Calculated properties

HSE06 run on CuHg2InSe4 (#8), (010)-oriented surface, 10.5 Å slab finished: calculated band gap = 1.22 eV
HSE06 run on BaSrPtGe (#160), (11-20)-oriented surface, 4.4 Å slab finished: calculated band gap = 0.00 eV
HSE06 run on tetragonal CsAgCl2, (001)-oriented surface, 9.7 Å slab finished: calculated band gap = 3.79 eV; vs measured: bulk CsAgCl2 (Cmcm): band gap 4.17 eV (powder, UV-vis absorption)
BEEF-vdW run on Nb2VSe4 (#12) (remark: not the ground state) finished: calculated band gap = 0.00 eV
TM run on antifluorite Rb2O (Fm-3m), (110) surface, 19.0 Å film finished: calculated band gap = 0.80 eV
HSE06 run on La2NiGa6 (Fm-3m), (110) surface, 12.5 Å film finished: calculated band gap = 0.00 eV
PBEsol run on ullmannite-type IrSbSe, (001)-oriented surface, 6.2 Å slab finished: calculated band gap = 0.28 eV
r2SCAN run on Hf2S (#194), (11-20)-oriented surface, 10.0 Å slab finished: calculated band gap = 0.00 eV
r2SCAN+D4 run on Ba5Zn6 (#187) finished: calculated band gap = 0.00 eV
HSEsol run on SrAu2Sn2 (#11) finished: calculated band gap = 0.00 eV
HISS run on TaPd3 (#59), (100)-oriented surface, 4.5 Å slab finished: calculated band gap = 0.00 eV
HSE03 run on In2Te3 (#167), (10-11)-oriented surface, 9.2 Å slab finished: calculated band gap = 0.83 eV; vs measured: bulk In2Te3 (F-43m): band gap 1.0 eV (298 K)
HSE06 run on MgPb2Sn2S5 (#160) finished: calculated band gap = 0.32 eV
HSE06 run on HoAu2 (#139) finished: calculated band gap = 0.00 eV
PBEsol run on Y2CuAs2, (11-20) slab, film thickness ~8 Å, plane indexed on the ordered lattice, Au replacing the outermost Cu atoms finished: calculated band gap = 0.00 eV
HSEsol run on Na4BaAs2 (#166) finished: calculated band gap = 1.12 eV
HSE06 run on K3NiO2 (#136), (100)-oriented surface, 12.0 Å slab (remark: doubtful) finished: calculated band gap = 1.10 eV
HSE06 run on YZn2Ga, (10-10) slab, film thickness ~7 Å, plane indexed on the ordered lattice, La replacing the outermost Y atoms finished: calculated band gap = 0.00 eV
HSE06 run on Ba2TiNbO6 (#123) finished: calculated band gap = 0.00 eV
HSE06@PBE run on InAlSb2 (#160), (11-20)-oriented surface, 9.0 Å slab finished: calculated band gap = 1.35 eV
HSE06 run on La3CBi (Pm-3m) finished: calculated band gap = 0.00 eV
HSE06 run on Ta2Rh2In, (001) slab, thickness ≈ 8 Å, indices referred to the ordered cell finished: calculated band gap = 0.00 eV
SOGGA run on chalcopyrite ZnGeN2, (110)-oriented surface, 9.6 Å slab finished: calculated band gap = 1.38 eV; vs measured: bulk ZnGeN2 (beta-NaFeO2-type orthorhombic, Pna21): band gap 3.4 eV (powder, UV-vis diffuse reflectance)
HSE06 run on ZrTi2Nb2N5 (#107), (110)-oriented surface, 8.7 Å slab finished: calculated band gap = 0.00 eV
MGGAC run on BaRuIrAs2, (100) slab, thickness t ≈ 8 Å finished: calculated band gap = 0.00 eV
HISS run on TiAuAl, (11-20) slab, about 11 Å thick, with gallium in place of the outermost aluminum finished: calculated band gap = 0.00 eV
HSE06 run on Ca2Rh2Sb (#15), (100)-oriented surface, 14.4 Å slab finished: calculated band gap = 0.00 eV
HSE06 run on BaCuBi (#109), (110)-oriented surface, 8.3 Å slab finished: calculated band gap = 0.76 eV
HSE06 run on Ti3MoCu2 (#123), (101)-oriented surface, 11.8 Å slab finished: calculated band gap = 0.00 eV
HSEsol run on MgZn2N2 (P-3m1), (10-11) surface, 5.1 Å film finished: calculated band gap = 1.17 eV
r2SCAN+D3(BJ) run on CaAlAsO (#186), (11-20)-oriented surface, 3.9 Å slab finished: calculated band gap = 2.66 eV
HISS run on CaPdAuGa2 (#129), (100)-oriented surface, 6.3 Å slab finished: calculated band gap = 0.00 eV